Calculated properties

Q: What does r2SCAN+DMFT at 600 K, paramagnetic give for Mg3VO4 in No. 13?
A: The highest DMFT-calculated instantaneous local moment along the quantization axis is 2.98 μ_B, the largest dynamically screened local magnetic moment along a single axis in the paramagnetic phase (DMFT) is 2.91 μ_B and the DMFT band gap in the paramagnetic phase is 3.89 eV.

Q: What does r2SCAN+DMFT at 600 K, paramagnetic give for ZnRuO4 in No. 13?
A: The highest DMFT-calculated instantaneous local moment along the quantization axis is 1.80 μ_B, the largest dynamically screened local magnetic moment along a single axis in the paramagnetic phase (DMFT) is 0.72 μ_B and the DMFT band gap in the paramagnetic phase is 0.0 eV.

Q: What does PBEsol+DMFT at 600 K, paramagnetic give for Cu5O2(AsO4)2 in P-1?
A: The highest DMFT-calculated instantaneous local moment along the quantization axis is 0.95 μ_B and the largest dynamically screened local magnetic moment along a single axis in the paramagnetic phase (DMFT) is 0.89 μ_B.

Task: estimate the r2SCAN+DMFT at 600 K, paramagnetic result for Sr2NiWO6 in No. 87.
Answer: highest DMFT-calculated instantaneous local moment along the quantization axis 1.90 μ_B, largest dynamically screened local magnetic moment along a single axis in the paramagnetic phase (DMFT) 1.86 μ_B and DMFT band gap in the paramagnetic phase 3.4 eV
When it is measured, the band gap is 3.3 eV (powder, UV-vis diffuse reflectance).

Q: What does r2SCAN+DMFT at 600 K, paramagnetic give for Cu2MoO4 in No. 70?
A: The highest DMFT-calculated instantaneous local moment along the quantization axis is 1.58 μ_B and the largest dynamically screened local magnetic moment along a single axis in the paramagnetic phase (DMFT) is 0.00 μ_B.

Task: estimate the PBEsol+DMFT at 600 K, paramagnetic result for VO in Pmmn.
Answer: highest DMFT-calculated instantaneous local moment along the quantization axis 2.94 μ_B, largest dynamically screened local magnetic moment along a single axis in the paramagnetic phase (DMFT) 2.86 μ_B and DMFT band gap in the paramagnetic phase 2.21 eV

Task: estimate the r2SCAN+DMFT at 600 K, paramagnetic result for BiCu3O6 in No. 65.
Answer: highest DMFT-calculated instantaneous local moment along the quantization axis 0.93 μ_B, largest dynamically screened local magnetic moment along a single axis in the paramagnetic phase (DMFT) 0.41 μ_B and DMFT spectral gap in the paramagnetic state 0.0 eV

Task: estimate the PBEsol+DMFT at 600 K, paramagnetic result for Sr2Fe2O5 in Fmmm.
Answer: highest DMFT-calculated instantaneous local moment along the quantization axis 4.71 μ_B, largest dynamically screened local magnetic moment along a single axis in the paramagnetic phase (DMFT) 4.70 μ_B and DMFT band gap in the paramagnetic phase 2.2 eV
Experiment gives Sr2Fe2O5 (Ima2) a band gap of 2.0 eV (film, optical transmission edge).

Q: What does r2SCAN+DMFT at 600 K, paramagnetic give for monoclinic NaNiO2?
A: The highest DMFT-calculated instantaneous local moment along the quantization axis is 1.31 μ_B and the largest dynamically screened local magnetic moment along a single axis in the paramagnetic phase (DMFT) is 0.98 μ_B.

Task: estimate the r2SCAN+DMFT at 600 K, paramagnetic result for Y5Mo2O12 in No. 12.
Answer: highest DMFT-calculated instantaneous local moment along the quantization axis 1.56 μ_B, largest dynamically screened local magnetic moment along a single axis in the paramagnetic phase (DMFT) 0.34 μ_B and DMFT spectral gap in the paramagnetic state 0.0 eV

Task: estimate the PBEsol+DMFT at 600 K, paramagnetic result for CaCrF5 in No. 15.
Answer: highest DMFT-calculated instantaneous local moment along the quantization axis 3.01 μ_B, largest dynamically screened local magnetic moment along a single axis in the paramagnetic phase (DMFT) 2.93 μ_B and DMFT band gap in the paramagnetic phase 4.1 eV

Q: What does r2SCAN+DMFT at 600 K, paramagnetic give for Ba6Ni5O15 in No. 155?
A: The highest DMFT-calculated instantaneous local moment along the quantization axis is 1.92 μ_B, the largest dynamically screened local magnetic moment along a single axis in the paramagnetic phase (DMFT) is 1.88 μ_B and the DMFT band gap in the paramagnetic phase is 1.7 eV.